First-principles data

With r²SCAN, we obtain for a (001)-oriented Rh2Pt6P3 surface in I4_1md, tetragonal a surface energy σ of 1.05 J m⁻².

Calculations on Ca7PtGa16Se16S16 in P2, monoclinic with r2SCANh yield an E_form of -1.17 eV/atom.

With r2SCAN+rVV10, we obtain for AgSbTe2 in R3m an average volume per atom of 31.4 Å3/atom. Experimentally, AgSbTe2 (P4/mmm) has a volume of 27.91 Å³/atom (293 K, diffraction).

With r²SCAN, we obtain for a neutral Ge-site vacancy (VGe) in MgAl2Ge2N4 in P-3m1, trigonal (Ge-rich chemical potentials) a formation enthalpy of 2.52 eV.

Calculations on SrCaN in C2/m with vdW-DF-cx yield an average volume per atom of 25.9 Å3/atom.

With HSE06, we obtain for Ba11Sb4Te5 in Cc a theoretical Eg^dir of 1.69 eV and a theoretical E_gap with SO coupling of 1.53 eV.

With r²SCAN, we obtain for AlTi6O3 in R-3m a mass density of 4.81 g/cm³, a cohesion energy of 5.81 eV/atom and a D(EF) of 0.32 per eV per atom.

With r²SCAN, we obtain for La2Mg2Zn2HfWO12 in P2/c, monoclinic a shear modulus of 83 GPa and an E-modulus of 213 GPa.

With r²SCAN, we obtain for SrLaAlO4 in P4_2/nmc, tetragonal a B0 of 157 GPa.

With r²SCAN, we obtain for the (212) surface of IrPt3Si2 in Pmmm a surface energy σ of 1.96 J m⁻².

With r²SCAN, we obtain for YAlH6 in R-3m, rhombohedral an E_form of -0.35 eV/atom.

Calculations on ordered K0.5Na0.5BTeO5 in C2, monoclinic with HSE06 yield a theoretical Eg^dir of 3.40 eV.

With r2SCAN+rVV10, we obtain for Ba2InAsTe2 in Pnma, orthorhombic an average volume per atom of 35.6 Å3/atom.

Calculations on Ti2TaN3 in P-3m1, trigonal with r²SCAN yield an E_form of -1.64 eV/atom.

With r²SCAN, we obtain for CsRuIr2As3 in C2 a shear modulus of 24 GPa and an E-modulus of 60 GPa.

With r2SCAN+U+rVV10, we obtain for ordered W0.75Mo0.25O3 in P-1, triclinic (nonmagnetic calculation) a mass density of 6.87 g/cm³.

With r²SCAN, we obtain for Nb2Rh9Te2 in I4mm, tetragonal a magnetic moment per atom of 0.00 μ_B/atom.

With PBEsol, we obtain for CaHf3N4 in Cmmm a shear modulus of 176 GPa and an E-modulus of 422 GPa.

Calculations on CuPS in Pnma, orthorhombic with PET-MAD corrected by r2SCAN, by classical dynamics (remark: an upper limit) yield a log₁₀ D*_Cu (600 K, perfect crystal, value or upper limit) of -8.37 log₁₀ of cm²/s.

Calculations on Li4Ta7PoO22 in R-3, rhombohedral with r²SCAN yield a mass density of 7.38 g/cm³, an energy above the convex hull of competing phases of 49 meV per atom and a cohesion energy of 6.47 eV/atom.

With r2SCAN+rVV10, we obtain for NiPdP4 in P-1 a magnetic moment per atom of 0.00 μ_B/atom.

With r2SCAN+rVV10, we obtain for BiCdO2Cl in I4mm, tetragonal a mass density of 7.33 g/cm³ and a cohesion energy of 3.54 eV/atom.

With r2SCAN+D3, we obtain for a (01-13)-oriented VSb2I2 surface in P-3m1, trigonal a surface energy σ of 0.46 J m⁻².

With r2SCAN+rVV10, we obtain for Ga2Al4As6H in P1, triclinic an average volume per atom of 21.4 Å3/atom.